Computed values

Ni$_2$FeMn (I-4m2) / MEAM (force field) / K$_0$: 167 GPa
Sn3SiS8, neutral S vacancy (site 3 of 3) in a sheet, 24-atom cell / GGA-PBEsol (remark: doubtful) / E$_{vac}$ − E$_{CBM}$: 5.28 eV
AlMn$_2$Sb (P2$_1$), (001) surface, 9.9 Å thick layer / revPBE / average DOS within approximately ±0.2 eV of the Fermi level: 0.655 states/eV per atom / spin polarisation of the electronic states near the Fermi level: -43.60 % / largest local spin magnetic moment μ$_{spin}$: 3.715 μB
Al$_2$GaCo$_2$ (P3m1), (11-20) surface, 8.0 Å thick layer / GGA-PBEsol / work function Φ: 4.73 eV
ordered CdSe$_{0.5}$S$_{0.5}$ (P-4m2), $\mathrm{As_{Se}}$ (site 2 of 2), substitution level 1/6 / PW91 (remark: doubtful) / total spin magnetic moment of the cell: 0.333 μB / largest local spin magnetic moment μ$_{spin}$: 0.151 μB
TaSiC2 (P3m1), neutral C vacancy (site 2 of 6), 36-atom cell / GGA-PBE / average DOS within approximately ±0.4 eV of the Fermi level: 0.278 states/eV per atom
ordered InP$_{0.8}$As$_{0.2}$ (R3m) / GGA-PBE (remark: without LO-TO splitting) / highest-frequency Γ mode without LO–TO splitting: 316 cm^-1
rutile-type iridium dioxide, (110) surface, 9.5 Å thick layer / GGA-PBE / γ$_{surf}$: 1.62 J m⁻²
ordered Zr$_{0.5}$Ti$_{0.5}$O$_2$ (Pmn2$_1$), (100) surface, 3.9 Å thick layer / GGA-PBEsol / γ$_{surf}$: 0.45 J m⁻²
naumannite (silver(I) selenide), $\mathrm{Te_{Se}}$, substitution level 1/8 / LAK / calculated energy of the lowest unoccupied state relative to the highest occupied state: 0.059 eV
K$_2$O$_6$BrCl (R3m) / GGA-PBEsol / static dielectric constant ε$_0$: 6.5
orthorhombic germanium(II) sulfide / PBE0@PBE / calculated direct gap E$_g$,dir: 2.518 eV; vs experiment: smallest direct gap = 1.6 eV (single crystal, room-temperature absorption)